Calculated properties

- beta-HgS [F-43m]: PBE volume 27.0 Å³ per atom [lab value: volume 25.05 Å³/atom (diffraction)]
- hcp Hf, biaxial ε∥ = +2%, (0001) plane: AM05 volume 22.1 Å³ per atom [lab value: unstrained Hf (P63/mmc): volume 22.38 Å³/atom (diffraction)]
- δ-AuSn [P63/mmc], at 6 GPa: PBE+D3(BJ) volume 21.8 Å³ per atom [lab value: AuSn (P63/mmc) at ambient pressure: volume 22.35 Å³/atom (diffraction)]
- W2MoTa [P4/mmm]: PBE volume 16.5 Å³ per atom
- antifluorite Li2S [Fm-3m], at 20 GPa: PET-OMAD-S (machine-learned potential) volume 11.4 Å³ per atom [lab value: Li2S (Fm-3m) at ambient pressure: volume 15.62 Å³/atom (diffraction)]
- delafossite CuGaO2 [R-3m], +2% biaxial strain in the (0001) plane: PET-OMAD-S (machine-learned potential) volume 11.3 Å³ per atom [lab value: unstrained CuGaO2 (R-3m): volume 11.32 Å³/atom (diffraction)]
- Ti [Fm-3m]: PBEsol volume 16.6 Å³ per atom [lab value: Ti (P63/mmc): volume 17.66 Å³/atom (diffraction)]
- ordered Mg0.75Zn0.25Se [Cm]: PBE volume 26.0 Å³ per atom
- rock-salt CaTe [Fm-3m]: PBEsol volume 31.1 Å³ per atom [lab value: volume 31.93 Å³/atom (diffraction)]
- L12 Pd3Sc: PET-OMAD-S (machine-learned potential) volume 15.4 Å³ per atom [lab value: volume 15.79 Å³/atom (diffraction)]
- clausthalite (PbSe): PBEsol volume 28.4 Å³ per atom [lab value: volume 28.71 Å³/atom (diffraction)]
- epsilon-TiH2 [I4/mmm]: PET-OMAD-S (machine-learned potential) volume 6.9 Å³ per atom [lab value: volume 7.25 Å³/atom (diffraction)]